Calculated properties

Within r2SCAN+rVV10, orthorhombic NiCu<sub>3</sub>O<sub>6</sub> in Cmmm is found to have an atomic volume of 9.6 A^3/atom.
SnPb5Se5Te in P3m1 was studied in optB88-vdW, where its atomic volume equals 30.2 A^3/atom.
orthorhombic Nb<sub>5</sub>B<sub>6</sub> in Cmmm was studied in PET-OMAD-S (machine-learned potential), where its atomic volume equals 10.6 A^3/atom.
trigonal Ag<sub>2</sub>CeN<sub>2</sub> in P-3m1 was studied in MACE-MPA-0 (machine-learned potential), where its atomic volume equals 15.8 A^3/atom.
BaSeCl in C2/m was studied in HSE06 hybrid DFT, where its atomic volume equals 31.6 A^3/atom.
Within r2SCAN+rVV10, rhombohedral GeNS<sub>3</sub> in R-3 is found to have an atomic volume of 17.5 A^3/atom.
Within HISS, Ti2V2C3N in R-3m is found to have an atomic volume of 9.0 A^3/atom.
Within r2SCAN meta-GGA, monoclinic Pb<sub>2</sub>Hf<sub>2</sub>ZrO<sub>8</sub> in C2/m (at p = 20 GPa) is found to have an atomic volume of 13.6 A^3/atom.
MoSiC2 in P-4m2 (at 5 GPa) was studied in DFT-LDA, where its atomic volume equals 11.1 A^3/atom.
Within DFT (PBEsol), monoclinic Pb<sub>4</sub>S<sub>3</sub>Te in C2/m (uniaxial [100] strain of +1.5%) is found to have an atomic volume of 27.6 A^3/atom.
cubic SrBaHfVO<sub>6</sub> in F-43m was studied in MACE-MPA-0 (machine-learned potential), where its atomic volume equals 13.4 A^3/atom.
When Cs2SnCl6 (Fm-3m) is measured, the volume is 30.77 Å³/atom (diffraction). tetragonal Cs<sub>2</sub>SnCl<sub>6</sub> in I4/mmm (initial structure: P4/mnc) was studied in DFT (PBEsol), where its atomic volume equals 30.6 A^3/atom.
trigonal In<sub>2</sub>Al<sub>4</sub>As<sub>3</sub>P<sub>3</sub> in P3m1 (ε<sub>biax</sub> = -1.5% in the (0001) plane) was studied in HSE06 hybrid DFT, where its atomic volume equals 22.8 A^3/atom.
Within PET-MAD-S 1.6 (machine-learned potential), tetragonal TiAu<sub>4</sub> in I4/m (ε<sub>biax</sub> = -2% in the (001) plane) is found to have an atomic volume of 16.9 A^3/atom.
rhombohedral Pb<sub>5</sub>SnZnSe<sub>7</sub> in R3m (uniaxial [0001] strain of -1%) was studied in DFT (PBEsol), where its atomic volume equals 26.5 A^3/atom.
Within r2SCAN meta-GGA, tetragonal Cs<sub>2</sub>Sr<sub>2</sub>PAs in P4mm is found to have an atomic volume of 40.4 A^3/atom.
Ca3In2O6 in I4/mmm was studied in r2SCAN meta-GGA, where its atomic volume equals 14.5 A^3/atom.
HfPdAg in I4mm (+0.5% uniaxial strain along [110]) was studied in CHGNet 0.3.0 (machine-learned potential), where its atomic volume equals 18.1 A^3/atom.
Within DFT (PBEsol), CuSnSb in P3m1 is found to have an atomic volume of 22.1 A^3/atom.
As measured, unstrained Ru (P63/mmc) has a volume of 13.57 Å³/atom (diffraction). Within DFT (PBEsol), Ru (uniaxial [11-20] strain of -0.75%) is found to have an atomic volume of 13.3 A^3/atom.
tetragonal Ti<sub>2</sub>Fe<sub>2</sub>Ir<sub>2</sub>AlGa in P-4m2 was studied in MACE-MPA-0 (machine-learned potential), where its atomic volume equals 13.5 A^3/atom.
Within OFR2, tetragonal Hf<sub>2</sub>FeIn in P4/mmm is found to have an atomic volume of 18.4 A^3/atom.
trigonal CsPdAu<sub>3</sub>C<sub>6</sub>N<sub>6</sub> in P312 was studied in r2SCAN meta-GGA, where its atomic volume equals 21.1 A^3/atom.
Within DFT (PBEsol), monoclinic BaPd<sub>2</sub>P<sub>2</sub> in C2/m (at p = 3 GPa) is found to have an atomic volume of 18.2 A^3/atom.